DFT results

## Ag2HgSnSTe3 in Cm, -0.8% biaxial strain in the (010) plane
DFT (r2SCAN) results
cell volume per atom: 31.1 Å3/atom

## Sn2Ta2O7 in C2/m, +1% biaxial strain in the (001) plane
DFT (r2SCAN) results
cell volume per atom: 14.1 Å3/atom
lab value: unstrained Sn2Ta2O7 (Fd-3m): volume = 13.04 Å³/atom (diffraction)

## monoclinic Co1 Fe10 Pd1 in C2/m, uniaxially strained by -1% along [010]
PET-OMat-S (machine-learned potential) results
cell volume per atom: 12.0 Å3/atom

## CaCuSb in P63/mmc
DFT-PBEsol results
cell volume per atom: 22.6 Å3/atom
lab value: volume = 23.29 Å³/atom (diffraction)

## tetragonal Al1 Ni6 Te2 in I4mm, uniaxially strained by -1.5% along [001]
PET-OMat-S (machine-learned potential) results
cell volume per atom: 14.5 Å3/atom

## rhombohedral Au2 Ga1 Y4 Zn1 in R-3m
DFT (r2SCAN) results
cell volume per atom: 23.1 Å3/atom

## Ta5CuAl4 in P4/mmm
SevenNet-l3i5 (machine-learned potential) results
cell volume per atom: 16.4 Å3/atom

## monoclinic Ge3 Ni2 Pd1 Pt1 Si1 in Pm
DFT-PBEsol results
cell volume per atom: 14.3 Å3/atom

## cubic Ca3 Ir1 O6 in Fm-3m
DFT (r2SCAN) results
cell volume per atom: 13.5 Å3/atom

## rhombohedral C1 Sn1 Zr6 in R-3
r2SCAN+SOC results
cell volume per atom: 21.0 Å3/atom

## ZnTe in R-3m
PET-OMAD-S+D3(BJ) (machine-learned potential) results
cell volume per atom: 24.9 Å3/atom
lab value: ZnTe (F-43m): volume = 28.22 Å³/atom (diffraction)

## trigonal Fe2 Pt1 in P-3m1, at a pressure of 10 GPa
r2SCAN-L results
cell volume per atom: 12.9 Å3/atom

## orthorhombic Al4 Cu1 Ni3 in Pmmm
PET-OMat-S (machine-learned potential) results
cell volume per atom: 12.3 Å3/atom

## tetragonal Ga3 La2 Zn5 in P-4m2
PET-OMat-S (machine-learned potential) results
cell volume per atom: 20.0 Å3/atom

## tetragonal tantalum monophosphide in I4<sub>1</sub>md, uniaxially strained by -0.8% along [110]
hybrid DFT (HSE06) results
cell volume per atom: 15.5 Å3/atom

## tetragonal Ag2 V3 in I4/mmm
DFT-PBEsol results
cell volume per atom: 14.5 Å3/atom

## hexagonal dipalladium silicide in P-62m, uniaxially strained by -1.5% along [11-20]
DFT (r2SCAN) results
cell volume per atom: 14.1 Å3/atom
lab value: unstrained Pd2Si (P-62m): volume = 13.94 Å³/atom (diffraction)

## Ba2Bi2O5 in P21/c, -0.75% uniaxial strain along [010]
DFT-PBEsol results
cell volume per atom: 18.4 Å3/atom

## TaAg8 in I4/mmm, at 4 GPa
DFT-PBEsol results
cell volume per atom: 16.4 Å3/atom

## hexagonal C2 Ga1 Ta3 in P6<sub>3</sub>/mmc
DFT-PBEsol results
cell volume per atom: 13.0 Å3/atom

## Si9C7 in P3m1, at 2 GPa
rev-vdW-DF2 results
cell volume per atom: 11.4 Å3/atom

## monoclinic Ni1 Sn1 in C2/m
CHGNet 0.3.0 (machine-learned potential) results
cell volume per atom: 16.9 Å3/atom
lab value: Ni1 Sn1 (P63/mmc): volume = 18.18 Å³/atom (diffraction)

## monoclinic C3 Ge4 Hf1 Si6 in Cm
SevenNet-0 (machine-learned potential) results
cell volume per atom: 15.0 Å3/atom

## monoclinic Co2 N1 Zr8 in C2/m, uniaxially strained by -1.2% along [010]
SevenNet-0 (machine-learned potential) results
cell volume per atom: 18.9 Å3/atom

## tetragonal Cu2 P4 Si1 Sn1 in I-4
PET-OMat-S (machine-learned potential) results
cell volume per atom: 19.7 Å3/atom

## orthorhombic Ga2 Sr1 Te4 in Cccm
PET-OMat-S (machine-learned potential) results
cell volume per atom: 34.3 Å3/atom
lab value: volume = 32.54 Å³/atom (diffraction)

## rhombohedral Re3 Sb2 V3 in R32
DFT (r2SCAN) results
cell volume per atom: 15.2 Å3/atom

## orthorhombic ordered Hf<sub>0.5</sub>Ti<sub>0.5</sub>Cr<sub>2</sub> in Pmma
PET-OMat-S (machine-learned potential) results
cell volume per atom: 14.1 Å3/atom

## monoclinic C<sub>4</sub>H<sub>5</sub>N<sub>2</sub>O<sub>3</sub>P in P2<sub>1</sub>/c
r2SCAN+D3(BJ) results
cell volume per atom: 10.3 Å3/atom
lab value: volume = 10.90 Å³/atom (293 K, diffraction)

## hexagonal Au2 W1 in P6/mmm
MACE-MPA-0 (machine-learned potential) results
cell volume per atom: 16.7 Å3/atom

## cubic Co2 Fe1 Si1 in Fm-3m
hybrid DFT (HSE06) results
cell volume per atom: 11.1 Å3/atom

## tetragonal ordered Hf<sub>0.8</sub>Zr<sub>0.2</sub>Ir in P4/mmm
DFT-PBEsol results
cell volume per atom: 17.0 Å3/atom